DFT results

With PBE, we obtain for Ti2MoNbRu4 (Pmmm) (-3.6% biaxial strain in the (100) plane) a volume of 14.5 Å³ per atom.

Calculations on Ag3Sn (Fm-3m) with PW91 yield a volume of 19.6 Å³ per atom. In the lab, Ag3Sn (Pmmn) shows a volume of 18.49 Å³/atom (diffraction).

With PET-OMat-S (machine-learned potential), we obtain for ordered Hg0.5Zn0.5Te (P6_3mc) a volume of 33.1 Å³ per atom.

With r2SCAN, we obtain for Cu a volume of 11.5 Å³ per atom. In experiments on it, the volume is 11.60 Å³/atom (diffraction).

Calculations on Co2Ni3Si10 (R-3m) (+0.8% biaxial strain in the (0001) plane) with MACE-MPA-0 (machine-learned potential) yield a volume of 13.4 Å³ per atom.

With RPBE, we obtain for Zr3Ti2Si3 (P6_3/mcm) a volume of 18.0 Å³ per atom.

Calculations on AgCuS (Cmcm) with MS2 yield a volume of 17.7 Å³ per atom. Experiment gives AgCuS (Cmcm) a volume of 18.00 Å³/atom (diffraction).

Calculations on TaWN2 (P3m1) (+2% uniaxial strain along [0001]) with PET-OMat-S (machine-learned potential) yield a volume of 12.5 Å³ per atom.

With PET-OMAD-S (machine-learned potential), we obtain for Pb6S5Se (P-3m1) a volume of 26.2 Å³ per atom.

Calculations on WMoS4 (P-6m2) with rev-vdW-DF2 yield a volume of 18.0 Å³ per atom.

With PET-OMAD-S (machine-learned potential), we obtain for ZrWO5 (I4mm) (at 4.5 GPa) a volume of 18.8 Å³ per atom.

Calculations on cubic perovskite BaZrO3 (+2% uniaxial strain along [111]) with MACE-MPA-0 (machine-learned potential) yield a volume of 15.6 Å³ per atom. In experiments on unstrained BaZrO3 (Pm-3m), the volume is 14.73 Å³/atom (diffraction).

With PBEsol, we obtain for ErHf2Zr (Pmm2) a volume of 23.0 Å³ per atom.

With PBE+D3(BJ), we obtain for TlGaSSe (P3m1) (+2.25% biaxial strain in the (0001) plane) a volume of 26.8 Å³ per atom.

Calculations on AlBNAs (P-6m2) with r2SCAN+rVV10 yield a volume of 16.9 Å³ per atom.

With PBE, we obtain for Ta2NbCo9 (P4/mmm) (at 10 GPa) a volume of 11.5 Å³ per atom.

With PBEsol, we obtain for MnIrB2P2 (P1) a volume of 11.3 Å³ per atom.

With LAK, we obtain for InSb a volume of 37.7 Å³ per atom. Experimentally, InSb (F-43m) has a volume of 33.85 Å³/atom (diffraction).

Calculations on AgInS2 (I4/mcm) with PBEsol yield a volume of 19.9 Å³ per atom. Measurements on AgInS2 (R-3m) find a volume of 19.76 Å³/atom (diffraction).

Calculations on CsCl-type SiRu (Pm-3m) (+0.8% biaxial strain in the (001) plane) with AM05 yield a volume of 12.5 Å³ per atom.

With PBE, we obtain for Cs2Pb2Cl3Br3 (P-4m2) a volume of 40.7 Å³ per atom.

With PET-OMat-S (machine-learned potential), we obtain for HfNbCN (R3m) a volume of 11.6 Å³ per atom.

With PBE+U, we obtain for Gd8O8S3Te (P4/mmm) a volume of 18.5 Å³ per atom.

With PBE, we obtain for ZnSnN2 (R3m) a volume of 14.1 Å³ per atom.

With PET-MAD-S 1.6 (machine-learned potential), we obtain for NiZnSn8 (C222) (-0.75% biaxial strain in the (100) plane) a volume of 24.0 Å³ per atom.

Calculations on Ba2ScTaO6 (Fm-3m) with LDA yield a volume of 13.5 Å³ per atom.

Calculations on Ag3Cu3Sn2 (Pmm2) (+1.5% biaxial strain in the (001) plane) with PBEsol yield a volume of 16.3 Å³ per atom.

Calculations on ScAlP2 (P3m1) with LDA yield a volume of 22.4 Å³ per atom.

With RPBE, we obtain for rhombohedral BaTiO3 (R3m) (+1.6% biaxial strain in the (10-10) plane) a volume of 14.3 Å³ per atom. As measured, unstrained BaTiO3 (R3m) has a volume of 12.84 Å³/atom (diffraction).

Calculations on Sc2AlN3 (Immm) with MS2 yield a volume of 10.5 Å³ per atom.

Calculations on CoSi2 (P-3m1) (at 4 GPa) with PBEsol yield a volume of 11.7 Å³ per atom. Experiment gives CoSi2 (Fm-3m) at ambient pressure a volume of 12.87 Å³/atom (diffraction).

Calculations on ordered ZnS0.5Se0.5 (P3m1) (+3% biaxial strain in the (0001) plane) with SevenNet-0 (machine-learned potential) yield a volume of 22.8 Å³ per atom.